{"formula": "Ag5Cr8O16", "sg": "P-1", "xc": "PBE+U", "largest spin moment on one atom [μB]": 2.900}
{"formula": "Li3V6O13", "sg": "C2/m", "xc": "PBE+U", "largest spin moment on one atom [μB]": 1.460}
{"formula": "Zr2FeLiO6", "sg": "Pmm2", "case": "at 8 GPa", "xc": "LAK", "largest spin moment on one atom [μB]": 4.104}
{"formula": "NaMnO2 (sodium manganese dioxide)", "sg": "P-1", "case": "(001) plane strained biaxially by -1%", "experimental value": "unstrained NaMnO2 (P-1): ordered moment = 2.92 μB (for Mn, neutron powder diffraction)", "xc": "PBEsol", "largest spin moment on one atom [μB]": 3.450, "energy relative to the unstrained cell [meV/atom]": 1.882, "mean in-plane stress, positive in tension [GPa]": -2.552}
{"formula": "V2ErYO8", "sg": "I-4", "case": "+3% (001) biaxial strain, out-of-plane dimension fixed", "xc": "PBEsol", "largest spin moment on one atom [μB]": 2.853, "energy relative to the unstrained cell [meV/atom]": 21.12, "mean in-plane stress, positive in tension [GPa]": 9.360}
{"formula": "Ge2Mn3O8", "sg": "P21/c", "xc": "r²SCAN", "largest spin moment on one atom [μB]": 4.500}
{"formula": "Co4Cr3CaO12", "sg": "Im-3", "xc": "r²SCAN", "largest spin moment on one atom [μB]": 2.950}
{"formula": "Mn4Cr3SrO12", "sg": "Im-3", "xc": "r²SCAN", "largest spin moment on one atom [μB]": 3.580}
{"formula": "LiNbO3-type nickel titanium oxide", "experimental value": "NiTiO3 (R-3): ordered moment = 2.3 μB (for Ni, neutron diffraction)", "xc": "WC", "largest spin moment on one atom [μB]": 1.406}
{"formula": "murashkoite (iron monophosphide)", "experimental value": "ordered moment = 0.37 μB (MnP-type orthorhombic, helimagnetic, for Fe, neutron diffraction)", "xc": "PBEsol", "largest spin moment on one atom [μB]": 0.581}
{"formula": "BaSrNi4O8", "sg": "Pmmn", "xc": "PBE+U", "largest spin moment on one atom [μB]": 1.290}
{"formula": "Na2V3O8", "sg": "P4bm", "xc": "r²SCAN", "largest spin moment on one atom [μB]": 0.940}
{"formula": "VTi3O8", "sg": "C222", "case": "-3% axial strain along [100] at fixed cross-section", "xc": "PBEsol", "largest spin moment on one atom [μB]": 0.822, "energy relative to the unstrained cell [meV/atom]": 10.96, "uniaxial stress, positive in tension [GPa]": -10.13}
{"formula": "NiAs2O4", "sg": "P42/mbc", "xc": "r²SCAN", "largest spin moment on one atom [μB]": 1.665}
{"formula": "Ga2Fe3InO9", "sg": "Cmcm", "xc": "PBE+U", "largest spin moment on one atom [μB]": 4.240}
{"formula": "Ti4Ni3PbO12", "sg": "Im-3", "xc": "r²SCAN", "largest spin moment on one atom [μB]": 1.660}